First-principles data

MnGaGe (I4/mmm)
functional: DFT (r2SCAN)
net spin moment: 1.00 μB per atom
experiment: MnGaGe (P4/nmm): saturation moment per atom 0.5533 μB (4.2 K, saturation magnetization)

Mn2Fe3Pd3Ni2 (P4mm), (110) surface, 3.8 Å film
functional: DFT-PBEsol
remark: not the ground state
net spin moment: 2.01 μB per atom

rhombohedral CoPt2Ni(11-20) surface (R-3m, rhombohedral), t_film = 12.0 Å
functional: DFT (r2SCAN)
net spin moment: 0.88 μB per atom

tetragonal FeIr2Ni(100) surface (I-4m2, tetragonal), t_film = 7.3 Å
functional: DFT (LDA)
net spin moment: 0.81 μB per atom